DFT results

PET-OMat-S (machine-learned potential) run on Ca3CoC4 (C2/m, no. 12), (100) plane strained biaxially by +1%, remaining dimensions unchanged (remark: doubtful: it relaxed to a cell whose proportions differ from the given one's by over 8%; without LO-TO splitting) finished: highest phonon wavenumber at q = 0 (without LO–TO splitting) = 1629 cm⁻¹
DFT-r2SCAN run on RbSnGaF6 (P1, no. 1) (remark: doubtful; without LO-TO splitting) finished: highest phonon wavenumber at q = 0 (without LO–TO splitting) = 571 cm⁻¹
HISS run on RbLiCdF6 (P312, no. 149) (remark: doubtful: the run may have ended in a false, metastable or unconverged electronic or spin state; without LO-TO splitting) finished: highest phonon wavenumber at q = 0 (without LO–TO splitting) = 476 cm⁻¹
DFT-PBEsol run on Na2GeBr4 (Cmmm, no. 65), lattice fixed to that of Na2SnBr4 (remark: without LO-TO splitting) finished: highest phonon wavenumber at q = 0 (without LO–TO splitting) = 189 cm⁻¹
PET-OMat-S (machine-learned potential) run on rhombohedral BaBiO3 (remark: without LO-TO splitting) finished: highest phonon wavenumber at q = 0 (without LO–TO splitting) = 463 cm⁻¹; vs expt.: BaBiO3 (breathing-distorted perovskite, C2/m): highest zone-centre phonon = 565 cm⁻¹ (Raman scattering)
PET-MAD-S 1.6 (machine-learned potential) run on HfZr2MoN4 (P-6m2, no. 187) (remark: without LO-TO splitting) finished: highest phonon wavenumber at q = 0 (without LO–TO splitting) = 644 cm⁻¹
EAM (force field) run on TiNiCuAl (F-43m, no. 216), biaxially strained by +1% in the (001) plane (remark: without LO-TO splitting) finished: highest phonon wavenumber at q = 0 (without LO–TO splitting) = 261 cm⁻¹
PET-MAD-S 1.6 (machine-learned potential) run on Ge2BiSbTe5 (Cm, no. 8) (remark: without LO-TO splitting) finished: highest phonon wavenumber at q = 0 (without LO–TO splitting) = 172 cm⁻¹